DFT results

We ran MVS on bcc Fe [No. 229] (ε_[111] = -2.4%, uniaxial) and found that its electronic DOS in a window of about ±0.2 eV centered on the Fermi energy is 0.621 states/eV per atom, its average vF is 5.043 10⁵ m/s, its DOS spin polarization near EF is -62.86 % and its highest spin magnetic moment among all atomic sites is 2.659 μ_B. Measurements on unstrained Fe (Im-3m) find an ordered moment of 2.2 μB (for Fe, neutron scattering).
When CTe2 [No. 136] is calculated with r²SCAN+D3(BJ), the E_f is 1.14 eV/atom.
We ran r²SCAN on Ag2CoNiAl4 [P4mm] (on the lattice of Ru2CoNiAl4) and found that its stiffness matrix element C13 is 186.0 GPa, its stiffness matrix element C33 is 301.4 GPa, its stiffness matrix element C44 is 134.8 GPa, its highest spin magnetic moment among all atomic sites is 0.881 μ_B, its νH is 0.320 and its polycrystalline longitudinal sound velocity is 6.777 km s⁻¹.
We ran BEEF-vdW on Zr2Ti2O [No. 123] and found that its K0 is 136 GPa.
When GaAu4Ca5 [No. 123] is calculated with SevenNet-0 (machine-learned potential), the K0 is 47 GPa.
When HfZrGa2 [P21/c] is calculated with vdW-DF2 (remark: doubtful: it includes the strain energy of another functional's geometry), the energy per atom referenced to the I-4m2 atomic arrangement is -1.941 meV per atom.
We ran HSE on GaY2Sc2N5 [No. 166] (using the Sc2In2GaN5 cell parameters) and found that its calculated minimum direct band gap is 1.988 eV, its G_Hill is 141.7 GPa, its Young's modulus (Voigt–Reuss–Hill average) is 359.2 GPa, its stiffness matrix element C11 is 442.5 GPa, its stiffness matrix element C12 is 176.2 GPa and its stiffness matrix element C13 is 152.1 GPa.
When C8H8N2O2 [C2/c] is calculated with HSE06+D3(BJ), the effective mass of electrons is 2.35 m_e.
When Mg3TiZr2 [No. 123] is calculated with HSE, the electronic DOS in a window of about ±0.2 eV centered on the Fermi energy is 0.500 states/eV per atom.
When ordered HgMnSe0.5Te1.5 [No. 156] (using the Hg2Zn2SeTe3 cell parameters) is calculated with r²SCAN, the calculated energy gap is 0.00 eV.
When LuInC3N6 [R3] is calculated with r²SCAN, the average volume per atom is 14.6 Å^3/atom.
When Al3NO7 [No. 160] is calculated with HSE, the calculated minimum direct band gap is 4.505 eV.
When V2NiRu7Si6 [Fmm2] (-1.5% biaxial strain in the (001) plane) is calculated with GGA-PBEsol, the electronic DOS in a window of about ±0.4 eV centered on the Fermi energy is 0.569 states/eV per atom, the energy difference ΔE with respect to the unstrained lattice is 8.172 meV per atom and the mean in-plane stress σ∥ (positive = tensile) is -6.915 GPa.
When Ba3Al2In4 [C2/m] is calculated with HISS, the electronic DOS in a window of about ±0.2 eV centered on the Fermi energy is 0.367 states/eV per atom.
When Ca2Li2STeF2 [P4mm] is calculated with LDA, the effective mass of electrons is 0.42 m_e.
We ran MACE-MPA-0 (machine-learned potential) on Ir2MgO6 [No. 113] (remark: without LO-TO splitting) and found that its highest Γ-point phonon frequency is 730 cm⁻¹.
When Ni4Cu3Co [No. 123] is calculated with r²SCAN, the cell parameter a is 2.487 Å, the c lattice constant is 14.05 Å, the D_calc is 9.257 g cm⁻³ and the mean nearest-neighbor separation is 2.470 Å.
We ran optB88-vdW on MgMoN2 [P63/mmc] and found that its calculated minimum direct band gap is 1.714 eV.
We ran r²SCAN on In3AgAu3Pd2 [No. 189] (2.5 GPa) and found that its volume strain εV is -1.970 %.
We ran HSE on Sn3Ir4FeLa2 [No. 115] and found that its E_f is -0.64 eV/atom.
When MgTa3Fe8 [R3m] is calculated with EAM (force field), the G_Hill is 89.73 GPa, the Young's modulus (Voigt–Reuss–Hill average) is 234.3 GPa, the stiffness matrix element C11 is 323.4 GPa, the stiffness matrix element C12 is 142.0 GPa, the stiffness matrix element C13 is 135.7 GPa and the stiffness matrix element C33 is 332.8 GPa.
We ran r²SCAN on SnZn2Pt [No. 194] and found that its E_f is -0.22 eV/atom.
When RhBiF6 [No. 148] is calculated with GGA-PBEsol, the average volume per atom is 15.0 Å^3/atom.
We ran r²SCAN+rVV10 on PdVTe4 [No. 8] and found that its average volume per atom is 25.8 Å^3/atom.